| crystal | symmetry | system | observed | functional | remark | result |
|---|---|---|---|---|---|---|
| SnSSe | P3m1 | - | - | DFT (LDA) | - | electronic density of states near the Fermi level (within about 0.4 eV) 0.418 states/eV per atom |
| CsBrF6 | R-3 | -0.75% uniaxial strain along [0001] | - | DFT-PBEsol | - | E(ε) − E(0) 0.081 meV/atom; uniaxial stress σ (positive in tension) -0.201 GPa |
| trigonal C1 Hf1 N1 W1 | P3m1, No. 156 | - | - | DFT-PBE | - | ρλ perpendicular to the c-axis 10.92 10⁻¹⁶ Ω m²; ρ_0λ along c 116.1 10⁻¹⁶ Ω m² |
| stishovite (SiO2) | - | +2.25% shear, axes [110] and [001] | unstrained SiO2 (rutile (stishovite), P42/mnm): highest zone-centre phonon = 967 cm⁻¹ (Raman scattering) | DFT-PBEsol | doubtful: differences from other cells or methods may come from unequal k-meshes, smearings or other settings; without LO-TO splitting | ω_max(Γ) 926 cm⁻¹ |
| CuAsTe2 | R3m | at 4 GPa | - | DFT-PBEsol | - | electronic density of states near the Fermi level (within about 0.2 eV) 0.547 states/eV per atom; avg. Fermi velocity v_F 6.959 10⁵ m/s |
| orthorhombic O6 Sn2 Ti1 Zr1 | Pmm2, No. 25 | - | - | DFT-r2SCAN | doubtful | average electron effective mass 1.47 m₀ |
| rhombohedral Al1 In1 O3 | R3c, No. 161 | - | - | r²SCANh | - | calculated lowest direct band-gap energy E_dir 3.945 eV |
| TiSi4C5 | R3m | at 6 GPa | - | DFT-r2SCAN | - | direction-averaged hole mass m_h (harmonic mean) 0.704 m₀ |
| rhombohedral C1 Mo1 N1 Ta1 | R3m, No. 160 | - | - | DFT-PBEsol | - | density ρ 11.81 g cm⁻³; average distance from each atom to its closest neighbor 2.127 Å; lattice constant a 3.105 Å; c 15.29 Å; mean bond length between the Mo site and its 6 nearest neighbours 2.234 Å |
| tetragonal Pb4 S1 Se3 | P4/mmm, No. 123 | - | - | DFT-HSE06 | - | calculated band gap 0.51 eV |
| rhombohedral Nb1 Re1 S4 | R3m, No. 160 | P = 1.5 GPa | - | PBE+D3(BJ) | - | electronic density of states near the Fermi level (within about 0.2 eV) 0.593 states/eV per atom; DOS spin polarization near E_F 14.74 %; max. atomic spin moment m_s 0.253 Bohr magnetons |
| S3 Se1 W2 | - | atomically thin sheet, uniaxially strained by +1% along a shortest lattice vector | - | vdW-DF-cx | doubtful | CBM depth below vacuum 3.65 eV |
| In2Ga2Se3Te | P3m1 | - | - | PET-OMAD-S+D3(BJ) (machine-learned potential) | - | lowest zone-center optical phonon frequency (negative if imaginary) 22.12 cm⁻¹ |
| hexagonal Mo1 S2 Se2 V1 | P-6m2, No. 187 | P = 1.5 GPa | - | PBE+D3(BJ) | - | electronic density of states near the Fermi level (within about 0.2 eV) 0.263 states/eV per atom; DOS spin polarization near E_F -8.07 %; max. atomic spin moment m_s 0.757 Bohr magnetons |
| HfZr2SiO8 | C2/m | - | - | SevenNet-0+D3(BJ) (machine-learned potential) | - | polycrystalline shear modulus in the Voigt-Reuss-Hill approximation 88.24 GPa; polycrystalline Young's modulus (Hill) 231.5 GPa; Hill-averaged Poisson ratio 0.312; longitudinal sound speed in the polycrystalline material 7.229 km s⁻¹; transverse wave speed c_T in a polycrystalline solid 3.781 km s⁻¹; Debye temperature from elastic constants 556.4 K |
| orthorhombic Ni1 Pt1 V1 | Imm2, No. 44 | -1.2% biaxial strain parallel to (010) | - | DFT-PBEsol | - | electronic density of states near the Fermi level (within about 0.2 eV) 0.807 states/eV per atom; avg. Fermi velocity v_F 3.675 10⁵ m/s |
| Se1 Sn1 | - | atomically thin sheet, lattice fixed to that of GeSe | - | DFT-PBEsol | - | average distance from each atom to its closest neighbor 2.722 Å; distance between the outermost atomic planes 3.402 Å; mean bond length between the Sn site and its 3 nearest neighbours 2.848 Å |
| trigonal Ge2 Na1 | P-3m1, No. 164 | lattice fixed to that of SrGe2 | - | DFT-PBE | - | electronic density of states near the Fermi level (within about 0.2 eV) 0.484 states/eV per atom; avg. Fermi velocity v_F 4.996 10⁵ m/s |
| monoclinic Hf1 N4 Sr2 Zr1 | C2/m, No. 12 | uniaxial strain ∥ [100]: +4.5%, transverse dimensions constant | - | vdW-DF-C09 | - | E(ε) − E(0) 30.31 meV/atom; uniaxial stress σ (positive in tension) 14.72 GPa |
| monoclinic Ge1 N8 Si2 Sn3 | C2, No. 5 | - | - | SevenNet-l3i5 (machine-learned potential) | - | polycrystalline shear modulus in the Voigt-Reuss-Hill approximation 64.35 GPa; polycrystalline Young's modulus (Hill) 168.9 GPa |
| cubic double perovskite ScBa2TaO6 | - | P4/mmm chemical order, 100% hetero-pairs | - | SevenNet-0 (machine-learned potential) | - | volume per atom 14.4 Å3/atom |
| orthorhombic Eu1 Hf1 S3 | Pnma, No. 62 | - | - | PBE+U | - | max. atomic spin moment m_s 6.720 Bohr magnetons |
| trigonal Ge11 Pb1 | P3m1, No. 156 | - | - | DFT-PBEsol | - | heat of formation 0.10 eV atom⁻¹ |
| monoclinic Bi1 Sb1 Te4 Tl2 | C2/m, No. 12 | - | - | PET-MAD-S 1.6 (machine-learned potential) | - | bulk modulus 28 GPa |